## rhombohedral Na7TlCl8 in R-3m, #166
r2SCAN+rVV10 results
net spin moment: 0.0 μB/atom

## monoclinic Mg22Ti6O27 in P2/m, #10
r2SCAN results
density: 3.97 g/cm³
signed distance to the hull of all other phases (positive above): 47 meV atom⁻¹
cohesive energy E_c: 5.44 eV atom⁻¹

## alpha-molybdenum disilicide in I4/mmm, #139
r2SCAN results
root-mean-square band velocity at E_F: 6.36 10⁵ m/s
a-axis plasma frequency: 2.15 eV
b-axis plasma frequency: 2.15 eV
plasma energy along the c direction: 2.64 eV

## trigonal Li2MgO2 in P-3m1, #164, neutral vacant O site, oxygen-rich environment
r2SCAN results
formation energy: 7.3 eV

## GaSiSe in P63mc
r2SCAN+D4 results
E_f: -0.5 eV atom⁻¹

## tetragonal Ag22Cu8TiTa8MoTe36Se4 in P-4, #81
r2SCAN+rVV10 results
volume per atom: 30 Å³/atom

## cubic Mo3Ni20B6 (110) in Fm-3m, #225, ISPIN = 1
r2SCAN results
specific surface energy: 2.7 J/m2

## orthorhombic HfCoP (112) in Pnma, #62, ISPIN = 1
r2SCAN+rVV10 results
work function Φ: 4.1 eV

## Sm4Cd2PdPtO12 in P-1
HSEsol results
remark: 4f levels left out
theoretical min. direct gap: 2.76 eV
theoretical SOC-corrected band gap: 2.65 eV

## orthorhombic MgOsB2 in Pnma, #62
r2SCAN results
bulk modulus B: 211 GPa

## orthorhombic Sr7Ge2S6 in Fmm2, #42
HSE06 results
theoretical min. direct gap: 2.38 eV
theoretical SOC-corrected band gap: 2.30 eV

## cubic Co21Ga2B6 (111) in Fm-3m, #225
r2SCAN results
specific surface energy: 2.2 J/m2

## C49 hafnium disilicide
r2SCAN results
volume per atom: 16 Å³/atom
expt.: volume = 16.23 Å³/atom (diffraction)

## PdBi3 in R-3m
r2SCAN results
bulk modulus B: 29 GPa

## monoclinic Sc6Cu2O in P21/c, #14
r2SCAN+rVV10 results
density: 4.23 g/cm³
signed distance to the hull of all other phases (positive above): 21 meV atom⁻¹
cohesive energy E_c: 4.92 eV atom⁻¹
DOS at the Fermi level: 0.13 per eV per atom

## monoclinic Nd2NI3 in C2/m, #12
HSE06 results
remark: 4f levels left out
theoretical band gap: 2.0 eV

## monoclinic KSr7Cu4(AsO4)7(SO4) in Pm, #6
r2SCAN+U results
net spin moment: 0.0 μB/atom

## rhombohedral MgZr2N in R-3m, #166
r2SCAN results
net spin moment: 0.0 μB/atom

## hexagonal Ta3V2Si3B in P63/mcm, #193
r2SCAN results
density: 10.16 g/cm³
signed distance to the hull of all other phases (positive above): -34 meV atom⁻¹
cohesive energy E_c: 6.67 eV atom⁻¹
DOS at the Fermi level: 0.50 per eV per atom

## tetragonal cobalt disulfide (CoS2) in P42/nmc, #137, (201) surface plane
r2SCAN+rVV10 results
remark: perhaps lowered by a distortion
specific surface energy: 0.0 J/m2

## triclinic Ba11BiCu6W6O36 in P1, #1
r2SCAN+U results
maximum magnetic moment on an individual atom: 0.74 Bohr magnetons
magnetisation μ_0M: 0.01 T
energy of the lowest non-ferromagnetic order relative to the ferromagnetic state: -5 meV per magnetic atom

## Mg3AsN in P63/mmc
r2SCAN results
theoretical band gap: 1.7 eV

## tetragonal HfZr2P (310) in P42/n, #86
r2SCAN results
work function Φ: 3.3 eV

## orthorhombic Mg2V4B9 in Cmcm, #63
r2SCAN results
elongation of the equilibrium crystal shape: 1.12
flatness of the equilibrium crystal shape: 1.18
average surface energy of the equilibrium crystal shape: 2.57 J/m2
formation energy of a 5 nm nanoparticle: -0.341 eV atom⁻¹
degree of sphericity of the equilibrium crystal habit: 0.92